Computed values

According to PBEsol, aluminum on the zinc site in monoclinic Cs2ZnPo2 (C2/c, monoclinic) (on 1 of 6 sublattice sites) has a cell parameter a of 10.77 Å, a cell parameter along the b axis of 15.42 Å, a c of 7.324 Å, a mean distance between the dopant and its 4 nearest neighbours of 2.849 Å and a change in cell volume per atom of 0.970 %.
At the r2SCAN level, magnesium on the sodium site in tetragonal NaTlO2 (I4_1/amd, tetragonal) (on 1 of 8 sublattice sites) shows a cell parameter a of 4.740 Å, a c of 9.406 Å, a mean distance between the dopant and its 6 nearest neighbours of 2.217 Å and a change in cell volume per atom of -1.588 %.
At the r2SCAN level, monoclinic IrPt3Ge4 (Pm, monoclinic) shows a cell parameter a of 5.654 Å, a cell parameter along the b axis of 3.703 Å and a c of 6.157 Å.
According to r2SCAN+rVV10, trigonal Mo2VSe2Te4 (P3m1, trigonal) has a cell parameter a of 3.478 Å and a c of 21.23 Å.
According to r2SCAN, monoclinic Na2AcBiSe4 (P2/m, monoclinic) has a cell parameter a of 7.453 Å, a cell parameter along the b axis of 4.362 Å and a c of 7.523 Å.
At the r2SCAN level, Hf substituting for Y in YIrSi (Pnma) (6.25% Hf) shows a cell parameter a of 6.825 Å, a cell parameter along the b axis of 4.204 Å, a c of 7.434 Å, a mean distance between the dopant and its 16 nearest neighbours of 3.139 Å and a change in cell volume per atom of -0.747 %.
According to r2SCAN, CaYIr2Ga (C2) has a cell parameter a of 7.043 Å, a cell parameter along the b axis of 8.648 Å and a c of 4.041 Å.
According to r2SCAN, rhombohedral Zr2Al2Si2C5 (R-3m, rhombohedral) has a cell parameter a of 3.281 Å and a c of 40.60 Å.
According to r2SCAN, cadmium on the zinc site in cubic Hg3ZnS4 (P-43m, cubic) (on 1 of 4 sublattice sites) has a cell parameter a of 5.819 Å, a mean distance between the dopant and its 4 nearest neighbours of 2.540 Å and a change in cell volume per atom of 1.629 %.
At the r2SCAN level, rhombohedral Y6Cu18ZnGa11 (R32, rhombohedral) shows a cell parameter a of 9.080 Å and a c of 23.62 Å.
At the PBEsol level, nickel on the germanium site in tetragonal MnGaGe (P4/nmm, tetragonal) (on 1 of 8 sublattice sites) shows a cell parameter a of 3.834 Å, a c of 5.827 Å, a mean distance between the dopant and its 9 nearest neighbours of 2.486 Å and a change in cell volume per atom of -1.008 %.
According to r2SCAN, zirconium on the lanthanum site in orthorhombic LaCuO3 (Ama2, orthorhombic) (on 1 of 8 sublattice sites) has a cell parameter a of 5.399 Å, a cell parameter along the b axis of 12.67 Å, a c of 3.950 Å, a mean distance between the dopant and its 8 nearest neighbours of 2.269 Å and a change in cell volume per atom of -2.866 %.
According to PBEsol, TaFe4In (F-43m) has a cell parameter a of 6.783 Å.
According to PBEsol, Cs substituting for Ba in BaNiO3 (P63mc) (1 in 6) has a cell parameter a of 5.651 Å, a c of 4.801 Å, a mean distance between the dopant and its 18 nearest neighbours of 3.171 Å and a change in cell volume per atom of 2.518 %.
According to r2SCAN, Nb substituting for Ta (next to 3 Ge, 5 Si, 2 Ta and 2 Ti) in Ta2Ti6Si5Ge3 (Pm) (1 in 4) has a cell parameter a of 8.753 Å, a cell parameter along the b axis of 3.609 Å, a c of 8.770 Å, a mean distance between the dopant and its 12 nearest neighbours of 2.849 Å and a change in cell volume per atom of 0.027 %.
According to r2SCAN, In5As2Sb3 (C2/m) has a cell parameter a of 13.99 Å, a cell parameter along the b axis of 4.161 Å and a c of 10.39 Å.
According to r2SCAN, monoclinic GeSi7C2 (Cm, monoclinic) has a cell parameter a of 6.189 Å, a cell parameter along the b axis of 3.574 Å, a c of 14.97 Å, a ρ of 2.970 g cm⁻³, an average nearest-neighbor distance of 2.122 Å and a mean separation ⟨d⟩ between germanium and its 4 closest neighbors of 2.113 Å.
At the HSE06 level, monoclinic AgPbAsS3 (P2_1/c, monoclinic) shows a cell parameter a of 5.999 Å, a cell parameter along the b axis of 12.80 Å, a c of 7.539 Å, a ρ of 5.578 g cm⁻³, an average nearest-neighbor distance of 2.403 Å and a lattice angle β of the conventional cell of 88.68 °. In the lab, AgPbAsS3 (P21/c) shows a = 5.985 Å (back-reflection Weissenberg XRD, on the paper's own axes) and a density of 5.822 g/cm³ (marrite, monoclinic, calculated from X-ray cell).
According to r2SCAN, W substituting for Ta in TiTaRuCo (Pmmm) (1 in 8) has a cell parameter a of 3.061 Å, a cell parameter along the b axis of 4.345 Å, a c of 4.381 Å, a mean distance between the dopant and its 8 nearest neighbours of 2.654 Å and a change in cell volume per atom of -0.455 %.
At the r2SCAN level, silicon on the phosphorus site in orthorhombic PVO4 (Cmcm, orthorhombic) (on 1 of 6 sublattice sites) (remark: not the ground state) shows a cell parameter a of 5.244 Å, a cell parameter along the b axis of 7.798 Å, a c of 6.300 Å, a mean distance between the dopant and its 4 nearest neighbours of 1.628 Å and a change in cell volume per atom of -0.203 %.
At the PBEsol level, silver on the copper site in cubic TbCu4In (F-43m, cubic) (on 1 of 16 sublattice sites) shows a cell parameter a of 7.179 Å, a mean distance between the dopant and its 6 nearest neighbours of 2.608 Å and a change in cell volume per atom of 1.902 %.
At the PBEsol level, ruthenium on the cobalt site (next to 6 Co, 3 Fe and 3 Ni) in trigonal FeCoNi3 (P3m1, trigonal) (doped with 25% ruthenium) shows a cell parameter a of 2.483 Å, a c of 20.07 Å, a mean distance between the dopant and its 12 nearest neighbours of 2.505 Å and a change in cell volume per atom of 1.795 %.
At the r2SCAN level, copper on the manganese site in tetragonal Sc2TiMnSi2 (P-4m2, tetragonal) (on 1 of 4 sublattice sites) (remark: doubtful) shows a cell parameter a of 3.849 Å, a c of 7.003 Å, a mean distance between the dopant and its 8 nearest neighbours of 2.665 Å and a change in cell volume per atom of -0.384 %.
According to r2SCAN, tetragonal Zr2Ti2VN5 (I4mm, tetragonal) has a cell parameter a of 3.097 Å and a c of 21.95 Å.
According to r2SCAN, bismuth on the molybdenum site (3-fold site) in trigonal HfMoCN (P31m, trigonal) (on 1 of 9 sublattice sites) has a cell parameter a of 5.359 Å, a c of 5.872 Å, a mean distance between the dopant and its 3 nearest neighbours of 2.383 Å and a change in cell volume per atom of 2.079 %.
At the r2SCAN level, Hf substituting for Y in delafossite YCuO2 (R-3m) (1 in 7) shows a cell parameter a of 3.509 Å, a c of 16.90 Å, a mean distance between the dopant and its 6 nearest neighbours of 2.112 Å and a change in cell volume per atom of -1.905 %.
According to r2SCAN, cubic CoIr3 (Pm-3m, cubic) has a cell parameter a of 3.767 Å, a ρ of 19.74 g cm⁻³, an average nearest-neighbor distance of 2.664 Å and a mean separation ⟨d⟩ between iridium and its 12 closest neighbors of 2.664 Å.
At the PBEsol level, CaAuBiSe3 (P21/m) shows a cell parameter a of 7.703 Å, a cell parameter along the b axis of 4.030 Å, a c of 9.721 Å, a ρ of 7.690 g cm⁻³, an average nearest-neighbor distance of 2.786 Å and a lattice angle β of the conventional cell of 102.2 °.
According to HSE06, silicon on the germanium site in clinoenstatite-type MgGeO3 (on 1 of 8 sublattice sites) has a cell parameter a of 9.596 Å, a cell parameter along the b axis of 8.952 Å, a c of 5.145 Å, a mean distance between the dopant and its 4 nearest neighbours of 1.646 Å and a change in cell volume per atom of -0.845 %.
According to r2SCAN, monoclinic TaSe4 (C2/c, monoclinic) has a cell parameter a of 8.440 Å, a cell parameter along the b axis of 8.440 Å and a c of 6.432 Å.
At the r2SCAN level, Br substituting for Se (6-fold site) in Ba3MgY3Se8 (R-3m) (1 in 16) shows a cell parameter a of 8.378 Å, a c of 22.42 Å, a mean distance between the dopant and its 6 nearest neighbours of 3.137 Å and a change in cell volume per atom of -0.001 %.
According to r2SCAN, In substituting for Cr in TiCr2 (Fd-3m) (1 in 16) has a cell parameter a of 6.885 Å, a mean distance between the dopant and its 6 nearest neighbours of 2.585 Å and a change in cell volume per atom of 3.377 %.